r2SCAN predicts that trigonal Sc2Ir3In (#164) has a shear modulus of elasticity of 92.9 GPa, an elastic modulus (E) of 239 GPa, a lateral contraction ratio ν of 0.29, a theoretical density of 13.1 g/cc, a modulus of hydrostatic compression of 189 GPa and an A^U of 0.17.
r2SCAN+rVV10 gives monoclinic BaGaSbS4 (#11) a shear modulus of elasticity of 9.4 GPa, an elastic modulus (E) of 24.5 GPa, a lateral contraction ratio ν of 0.30, a theoretical density of 4.04 g/cc, a modulus of hydrostatic compression of 14.4 GPa and an A^U of 18.
r2SCAN+rVV10 predicts that orthorhombic Y3InTe2 (#71) has a shear modulus of elasticity of 33.9 GPa, an elastic modulus (E) of 85.7 GPa, a lateral contraction ratio ν of 0.26, a theoretical density of 6.02 g/cc, a modulus of hydrostatic compression of 60.5 GPa and an A^U of 2.1.
r2SCAN predicts that trigonal ordered Hf0.5Ti1.5Al (#164) has a shear modulus of elasticity of 75.3 GPa, an elastic modulus (E) of 187 GPa, a lateral contraction ratio ν of 0.24, a theoretical density of 6.02 g/cc, a modulus of hydrostatic compression of 120 GPa and an A^U of 0.08.
r2SCAN+rVV10 predicts that triclinic Ag2Cl13 (#2) has a shear modulus of elasticity of 5.2 GPa, an elastic modulus (E) of 13.9 GPa, a lateral contraction ratio ν of 0.32, a theoretical density of 2.85 g/cc, a modulus of hydrostatic compression of 11.9 GPa and an A^U of 3.6.
r2SCAN+U gives ReO3-type ferric fluoride (#221) a shear modulus of elasticity of 52.3 GPa, an elastic modulus (E) of 136 GPa, a lateral contraction ratio ν of 0.30, a theoretical density of 3.27 g/cc, a modulus of hydrostatic compression of 115 GPa and an A^U of 3.2. When FeF3 (R-3c) is measured, the bulk modulus is 14 GPa (time-of-flight neutron powder diffraction to 8.28 GPa). When FeF3 (hexagonal) is measured, the density is 3.52 g/cm³.
r2SCAN predicts that trigonal Ti4Sb2AsP (#164) has a shear modulus of elasticity of 71.1 GPa, an elastic modulus (E) of 177 GPa, a lateral contraction ratio ν of 0.25, a theoretical density of 6.05 g/cc, a modulus of hydrostatic compression of 116 GPa and an A^U of 0.75.
r2SCAN gives tetragonal YPd2GaSi (#129) a shear modulus of elasticity of 42.5 GPa, an elastic modulus (E) of 115 GPa, a lateral contraction ratio ν of 0.35, a theoretical density of 7.52 g/cc, a modulus of hydrostatic compression of 131 GPa and an A^U of 0.30.